{"compound": "PbLuAuSe3", "space_group": "No. 12", "method": "HSE06", "theoretical minimum direct band gap [eV]": 2.20}
{"compound": "α-HC(NH2)2SnI3", "space_group": "Amm2", "method": "HSE06", "theoretical minimum direct band gap [eV]": 1.06}
{"compound": "K7TaAs4", "space_group": "Pmn21", "method": "HSEsol", "theoretical minimum direct band gap [eV]": 1.79, "bandgap calculated with spin–orbit coupling (SOC) [eV]": 1.78, "crystallographic density Dx [g/cm3]": 3.29, "energy above the convex hull of competing phases [meV atom⁻¹]": -32, "experiment": "band gap 1.8 eV"}
{"compound": "MgGeF6 (magnesium hexafluorogermanate)", "space_group": "No. 225", "method": "HSE06", "theoretical minimum direct band gap [eV]": 8.37}